Simulation summary

AM05 gives the Sc-Hf-Ag compound ScHfAg4 (P4/mmm) a ΔHf of -0.19 eV/atom.
HSE06 hybrid DFT gives the Zr-Ni-Zn-Al compound ZrNiZnAl (P-6m2) (remark: doubtful: it includes the strain energy of another functional's geometry) a ΔHf of -0.49 eV/atom.
LDA (VWN) gives the Mg-Co-Ga compound Mg2Co3Ga (R-3m) (+2% biaxial strain in the (0001) plane) a density of states N(E) averaged over approximately EF ± 0.2 eV of 1.080 states/eV per atom, a spin polarisation near the Fermi level of -60.24 % and a largest atomic spin magnetic moment of 1.206 μB.
HSE06 hybrid DFT predicts that defect chalcopyrite CoGa2S4 has a magnetic moment per atom of 0.43 μB per atom.
r2SCAN meta-GGA gives Nb2Au3 (Fmmm) a unit cell dimension a of 4.105 angstrom, a unit-cell edge length b of 4.106 angstrom, a unit cell dimension c of 20.70 angstrom, a density ρ of 14.79 g/cm³, a mean nearest-neighbour distance of 2.881 angstrom and an average distance d_avg from Nb to the 12 nearest atoms of 2.898 angstrom.
r2SCAN+rVV10 gives hafnium chromium nitride (Hf2CrN3) (Immm) (+1.5% biaxial strain in the (001) plane) a magnetic moment per atom of 0.43 μB per atom.
GGA-PBEsol predicts that MnP-type IrSi has a compression modulus of 236 GPa.
PET-OMat-S (machine-learned potential) gives lanthanum aluminum oxide (LaAlO3) (Imma) a cell volume per atom of 11.1 Å³/atom. Experiment gives LaAlO3 (Pm-3m) a volume of 11.08 Å³/atom (diffraction).
GGA-PBEsol gives tantalum platinum germanide (TaPtGe) (P2_1/m) (on the lattice of VPtGe) a density of states N(E) averaged over approximately EF ± 0.2 eV of 0.335 states/eV per atom.
HSE06 hybrid DFT predicts that Pb2CoZnO2Se2 (P3m1) (remark: not the ground state) has a calculated energy band gap of 2.01 eV.
GGA-PBEsol gives fluorite-type ErH2 (+1% biaxial strain in the (110) plane) a magnetic moment per atom of 0.81 μB per atom.
DFT-LDA predicts that Ge3S5Se (R3) has a ΔHf of -0.32 eV/atom.
r2SCAN meta-GGA gives beta-SbO2 (C2/c) a density ρ of 6.609 g/cm³, a mean nearest-neighbour distance of 1.996 angstrom, a unit cell dimension a of 12.13 angstrom, a unit-cell edge length b of 4.864 angstrom, a unit cell dimension c of 5.405 angstrom and an interaxial angle β in the conventional cell of 104.2 deg. When SbO2 (C2/c) is measured, a = 12.061, b = 4.836, c = 5.383 Å (single crystal, single-crystal X-ray diffraction, on the paper's own axes). When SbO2 (phase not stated) is measured, the density is 6.643 g/cm³ (powder, specific gravity, heated for 42 h).
MACE-MPA-0 (machine-learned potential) predicts that CaHfGeO5 (C2/c) (+1% biaxial strain in the (001) plane) has an E(ε) − E(0) of 1.666 meV atom⁻¹ and a mean biaxial stress (tension positive) of 1.920 GPa.
WC predicts that MgZr2Rh (P4mm) (+0.5% uniaxial strain along [110]) has a density of states N(E) averaged over approximately EF ± 0.2 eV of 0.521 states/eV per atom and a mean carrier speed at the Fermi energy of 3.883 10⁵ m/s.
r2SCAN meta-GGA predicts that ZnIn2S2Se2 (P1) has a cell volume per atom of 25.8 Å³/atom.
OFR2 predicts that the Cu-In compound Cu3In (Pm-3m) (on the lattice of Cu3Al) has a density of states N(E) averaged over approximately EF ± 0.2 eV of 0.259 states/eV per atom and a mean carrier speed at the Fermi energy of 12.13 10⁵ m/s.
r2SCAN+D3(BJ)-ATM gives BaInO6I (P312) a wavenumber of the lowest-lying optical phonon at the Brillouin zone centre (negative if imaginary) of 93.39 cm^-1, a one-third of the trace of the high-frequency dielectric tensor of 3.206, a long-wavelength refractive index n∞ averaged over polarisation directions of 1.790 and a birefringence (ne − no) of -0.114.
PET-OMat-S (machine-learned potential) gives the Zr-Ta-Mo compound ZrTa2Mo (P4/mmm) a single-crystal elastic constant C44 of 27.60 GPa, a Poisson's ratio νH in the Hill approximation of 0.382, a longitudinal wave velocity of the polycrystalline aggregate of 4.081 km/s, an aggregate shear-wave velocity VS of 1.782 km/s and an elastic Debye temperature θD of 225.5 K.
GGA-PBEsol gives KGeP (R3m) a wavenumber of the lowest-lying optical phonon at the Brillouin zone centre (negative if imaginary) of 96.64 cm^-1.
GGA-PBEsol gives AuNiTe2 (R-3m) (remark: without LO-TO splitting) an ω_max(Γ) of 193 cm^-1.
r2SCAN meta-GGA gives Li2GaBSe4 (I-4) a hole conductivity effective mass (directional harmonic mean) of 0.454 m0.
r2SCAN meta-GGA predicts that TiRuGe (P63/mmc) has a polarization-averaged intraband plasma energy of 5.495 eV, an intraband plasma frequency ωp (E ∥ ab) of 4.803 eV, an intraband plasma energy for polarisation parallel to the c axis of 6.666 eV, a ρ0λ averaged over transport directions of 8.868 10⁻¹⁶ Ω m², a ρλ figure of merit for basal-plane transport of 11.99 10⁻¹⁶ Ω m² and a ρ0λ along c of 5.832 10⁻¹⁶ Ω m².
r2SCAN+rVV10+SOC predicts that InScSeTe2 (R-3m) has a calculated energy band gap of 0.24 eV.